the gallium aluminum phosphide Ga<sub>3</sub>AlP<sub>4</sub> [Cm, No. 8] ((010) biaxial strain, ε = +2%) was studied in r²SCAN, where its cell parameter a equals 13.05 angstrom, its length of lattice vector b equals 3.821 angstrom, its lattice parameter c equals 6.815 angstrom, its density equals 3.573 g cm⁻³, its mean nearest-neighbor separation equals 2.375 angstrom and its smallest first-neighbour distance of gallium equals 2.374 angstrom.
Within r²SCAN, GeSb<sub>2</sub>SeTe<sub>3</sub> [Imm2, No. 44] (under 2 GPa pressure) is found to have a cell parameter a of 5.877 angstrom, a length of lattice vector b of 5.989 angstrom, a lattice parameter c of 11.91 angstrom, a density of 6.161 g cm⁻³, a mean nearest-neighbor separation of 2.761 angstrom and a smallest first-neighbour distance of selenium of 2.435 angstrom.
Within GGA-PBEsol, CdHgPBr [Pmm2, No. 25] is found to have a cell parameter a of 4.433 angstrom, a length of lattice vector b of 4.455 angstrom, a lattice parameter c of 5.908 angstrom, a density of 6.033 g cm⁻³, a mean nearest-neighbor separation of 2.532 angstrom and a smallest first-neighbour distance of bromine of 2.785 angstrom.
the yttrium nickel fluoride YNiF<sub>6</sub> [P4<sub>2</sub>/mcm, No. 132] was studied in PBE+U, where its cell parameter a equals 4.816 angstrom and its lattice parameter c equals 8.445 angstrom.
Within GGA-PBEsol, Si<sub>5</sub>GeSb<sub>8</sub> [Pm, No. 6] (uniaxial [100] strain of +1%) is found to have a cell parameter a of 10.89 angstrom, a length of lattice vector b of 4.333 angstrom, a lattice parameter c of 10.81 angstrom, a density of 4.447 g cm⁻³, a mean nearest-neighbor separation of 2.626 angstrom and a smallest first-neighbour distance of antimony of 2.599 angstrom.
BaSrHf2O6 [P4/mmm] was studied in GGA-PBEsol, where its cell parameter a equals 4.141 angstrom, its lattice parameter c equals 8.282 angstrom, its density equals 7.925 g cm⁻³ and its mean nearest-neighbor separation equals 2.234 angstrom.
the hafnium titanium silicide HfTi<sub>7</sub>Si<sub>8</sub> [Pm, No. 6] was studied in GGA-PBEsol, where its cell parameter a equals 5.006 angstrom, its length of lattice vector b equals 7.282 angstrom, its lattice parameter c equals 6.523 angstrom, its density equals 5.156 g cm⁻³, its mean nearest-neighbor separation equals 2.480 angstrom and its lattice angle β of the conventional cell equals 90.31 °.
Within GGA-PBE, the zirconium niobium nitride ZrNb<sub>3</sub>N<sub>4</sub> [R-3m, No. 166] (under 4 GPa pressure) is found to have a cell parameter a of 3.147 angstrom, a lattice parameter c of 30.64 angstrom, a density of 8.075 g cm⁻³, a mean nearest-neighbor separation of 2.211 angstrom, a smallest first-neighbour distance of niobium of 2.196 angstrom and a maximum distance from Nb to its first-shell neighbors of 2.217 angstrom.
Within r²SCAN, the tungsten molybdenum oxide WMoO<sub>5</sub> [Amm2, No. 38] is found to have a cell parameter a of 3.790 angstrom, a length of lattice vector b of 3.737 angstrom, a lattice parameter c of 13.03 angstrom, a density of 6.475 g cm⁻³, a mean nearest-neighbor separation of 1.897 angstrom and a smallest first-neighbour distance of oxygen of 1.833 angstrom.
the cobalt nickel silicide Co<sub>3</sub>Ni<sub>2</sub>Si<sub>10</sub> [Immm, No. 71] ((001) biaxial strain, ε = -3%) was studied in GGA-PBEsol, where its cell parameter a equals 3.651 angstrom, its length of lattice vector b equals 5.173 angstrom, its lattice parameter c equals 19.27 angstrom, its density equals 5.246 g cm⁻³, its mean nearest-neighbor separation equals 2.256 angstrom and its smallest first-neighbour distance of cobalt equals 2.246 angstrom.
pre-perovskite PbTiO<sub>3</sub> [I4/m, No. 87] was studied in GGA-PBE, where its cell parameter a equals 12.70 angstrom, its lattice parameter c equals 3.794 angstrom, its density equals 6.584 g cm⁻³ and its mean nearest-neighbor separation equals 1.928 angstrom. In the lab, PbTiO3 (I4/m) shows a = 12.385, c = 3.82 Å (293 K, synchrotron powder diffraction). In the lab, PbTiO3 (tetragonal, P4mm) shows a density of 7.999 g/cm³ (single crystal).
Within GGA-PBEsol, NiFe [C2/m] (-0.75% biaxial strain in the (001) plane) is found to have a cell parameter a of 8.137 angstrom, a length of lattice vector b of 2.459 angstrom, a lattice parameter c of 4.346 angstrom, a density of 8.873 g cm⁻³, a mean nearest-neighbor separation of 2.407 angstrom and a smallest first-neighbour distance of iron of 2.407 angstrom. As measured, unstrained NiFe (tetrataenite, P4/mmm) has a density of 8.275 g/cm³ (calculated from cell).
Fe [Fm-3m, No. 225] (nonmagnetic calculation) was studied in GGA-PBEsol, where its cell parameter a equals 3.421 angstrom, its density equals 9.263 g cm⁻³ and its mean nearest-neighbor separation equals 2.419 angstrom. Experimentally, Fe (Im-3m) has a density of 7800 kg/m³, or 7.8 g/cm³ (purified). Experimentally, Fe (fcc, Fm-3m) has a = 3.59 Å (metastable fcc phase).
Si<sub>2</sub>GeO<sub>6</sub> [C222, No. 21] ((001) biaxial strain, ε = +2%) was studied in DFT-LDA, where its cell parameter a equals 5.213 angstrom, its length of lattice vector b equals 9.163 angstrom, its lattice parameter c equals 5.501 angstrom, its density equals 2.841 g cm⁻³, its mean nearest-neighbor separation equals 1.626 angstrom and its smallest first-neighbour distance of silicon equals 1.612 angstrom.
Within GGA-PBE, the gallium nitride GaN (uniaxial [11-20] strain of -1%) is found to have a cell parameter a of 3.218 angstrom, a lattice parameter c of 5.252 angstrom, a density of 5.941 g cm⁻³, a mean nearest-neighbor separation of 1.962 angstrom, a smallest first-neighbour distance of gallium of 1.962 angstrom and a maximum distance from Ga to its first-shell neighbors of 1.975 angstrom. In experiments on unstrained GaN (hexagonal, P63mc), a = 3.19, c = 5.18 Å. In experiments on unstrained GaN (wurtzite, P63mc), the density is 6.1 g/cm³ (300 K).
Within PBE+D3(BJ), NbWS<sub>3</sub>Te [P3m1, No. 156] ((0001) biaxial strain, ε = -1.5%) is found to have a cell parameter a of 3.179 angstrom, a lattice parameter c of 12.88 angstrom, a density of 7.375 g cm⁻³, a mean nearest-neighbor separation of 2.498 angstrom, a smallest first-neighbour distance of tellurium of 2.893 angstrom and a maximum distance from Te to its first-shell neighbors of 2.893 angstrom.
Within GGA-PBE, Nb<sub>2</sub>AsP [Imm2, No. 44] is found to have a cell parameter a of 3.384 angstrom, a length of lattice vector b of 3.428 angstrom, a lattice parameter c of 11.59 angstrom, a density of 7.204 g cm⁻³, a mean nearest-neighbor separation of 2.565 angstrom and a smallest first-neighbour distance of arsenic of 2.612 angstrom.
Within GGA-PBE, VPtNi [Imm2] (-1.2% biaxial strain in the (010) plane) is found to have a cell parameter a of 2.656 angstrom, a length of lattice vector b of 3.716 angstrom, a lattice parameter c of 7.925 angstrom, a density of 12.94 g cm⁻³, a mean nearest-neighbor separation of 2.612 angstrom and a smallest first-neighbour distance of nickel of 2.612 angstrom.
Within PBE+D3(BJ), In3TeSeS [Cm] (under biaxial strain of -1% in the (100) plane) is found to have a cell parameter a of 20.48 angstrom, a length of lattice vector b of 4.039 angstrom, a lattice parameter c of 9.766 angstrom, a density of 5.336 g cm⁻³, a mean nearest-neighbor separation of 2.642 angstrom and a smallest first-neighbour distance of sulfur of 2.542 angstrom.
NbTiCSi [P4/mmm, No. 123] was studied in GGA-PBE, where its cell parameter a equals 3.346 angstrom, its lattice parameter c equals 4.893 angstrom, its density equals 5.482 g cm⁻³, its mean nearest-neighbor separation equals 2.366 angstrom, its smallest first-neighbour distance of silicon equals 2.366 angstrom and its maximum distance from Si to its first-shell neighbors equals 2.447 angstrom.
the Bi-Cu-Sn compound Bi<sub>2</sub>CuSn [C2/m, No. 12] (under 0.5 GPa pressure) was studied in GGA-PBEsol, where its cell parameter a equals 5.673 angstrom, its length of lattice vector b equals 4.038 angstrom, its lattice parameter c equals 8.994 angstrom, its density equals 10.06 g cm⁻³ and its mean nearest-neighbor separation equals 2.887 angstrom.
Ag<sub>4</sub>Cl<sub>3</sub>Br [P4/mmm, No. 123] was studied in GGA-PBEsol, where its cell parameter a equals 3.375 angstrom, its lattice parameter c equals 13.46 angstrom, its density equals 6.692 g cm⁻³ and its mean nearest-neighbor separation equals 2.908 angstrom.
the Mn-Fe-Co-Ni compound MnFeCo<sub>3</sub>Ni<sub>3</sub> [R-3m, No. 166] ((0001) biaxial strain, ε = -0.8%) was studied in GGA-PBEsol, where its cell parameter a equals 4.882 angstrom, its lattice parameter c equals 12.17 angstrom, its density equals 9.197 g cm⁻³, its mean nearest-neighbor separation equals 2.441 angstrom, its smallest first-neighbour distance of iron equals 2.441 angstrom and its maximum distance from Fe to its first-shell neighbors equals 2.469 angstrom.
the hafnium zirconium nitride HfZrN<sub>2</sub> [P-6m2, No. 187] was studied in GGA-PBEsol, where its cell parameter a equals 3.145 angstrom, its lattice parameter c equals 5.416 angstrom, its density equals 10.66 g cm⁻³ and its mean nearest-neighbor separation equals 2.260 angstrom.
the lanthanum manganese gold silicide La<sub>2</sub>Mn<sub>3</sub>AuSi<sub>4</sub> [P-4m2, No. 115] ((001) biaxial strain, ε = +1%) was studied in DFT-LDA, where its cell parameter a equals 4.095 angstrom, its lattice parameter c equals 10.04 angstrom, its density equals 7.419 g cm⁻³, its mean nearest-neighbor separation equals 2.544 angstrom, its smallest first-neighbour distance of silicon equals 2.327 angstrom and its maximum distance from Si to its first-shell neighbors equals 2.555 angstrom.
Within GGA-PBE, TiNiGe3 [Cmmm] is found to have a cell parameter a of 4.110 angstrom, a length of lattice vector b of 20.84 angstrom and a lattice parameter c of 3.852 angstrom.
Within GGA-PBE, Li2TaNbO6 [P4/m] is found to have a cell parameter a of 5.419 angstrom, a lattice parameter c of 3.941 angstrom, a density of 5.506 g cm⁻³ and a mean nearest-neighbor separation of 2.064 angstrom.
Within GGA-PBE, BaBPF10 [P-62m] is found to have a cell parameter a of 10.58 angstrom, a lattice parameter c of 6.249 angstrom, a density of 3.036 g cm⁻³ and a mean nearest-neighbor separation of 1.628 angstrom. When it is measured, a = 10.225, c = 6.154 Å (single crystal, 200 K, single-crystal X-ray diffraction).
rutile-type ZnF<sub>2</sub> (under 2.5 GPa pressure) was studied in GGA-PBEsol, where its cell parameter a equals 4.669 angstrom, its lattice parameter c equals 3.122 angstrom, its density equals 5.045 g cm⁻³, its mean nearest-neighbor separation equals 2.002 angstrom and its mean Zn-site bond distance (CN = 6) equals 2.021 angstrom. Experimentally, ZnF2 (rutile, P42/mnm) at ambient pressure has a = 4.72, c = 3.14 Å and a density of 4.95 g/cm³ (296 K, X-ray density).
Within PBE+D3(BJ), the barium lead tin fluoride Ba<sub>2</sub>PbSnF<sub>8</sub> [P4mm, No. 99] is found to have a cell parameter a of 4.483 angstrom, a lattice parameter c of 10.54 angstrom, a density of 5.901 g cm⁻³ and a mean nearest-neighbor separation of 2.366 angstrom.
Within GGA-PBEsol, the zinc oxide Zn<sub>3</sub>O<sub>4</sub> [Fd-3m, No. 227] ((111) biaxial strain, ε = +2.4%) is found to have a cell parameter a of 8.481 angstrom, a density of 5.674 g cm⁻³, a mean nearest-neighbor separation of 1.984 angstrom, a smallest first-neighbour distance of zinc of 1.946 angstrom, a maximum distance from Zn to its first-shell neighbors of 2.052 angstrom and a lattice strain perpendicular to the (111) planes of -2.231 %.
Within DFT-LDA, the potassium tin chloride K<sub>2</sub>SnCl<sub>6</sub> [Fm-3m, No. 225] is found to have a cell parameter a of 9.623 angstrom, a density of 3.053 g cm⁻³, a mean nearest-neighbor separation of 2.634 angstrom, a smallest first-neighbour distance of chlorine of 2.415 angstrom and a maximum distance from Cl to its first-shell neighbors of 2.415 angstrom. In the lab, it shows a = 9.99 Å (K2PtCl6 type (J1_1)) and a density of 2.71 g/cm³ (cubic).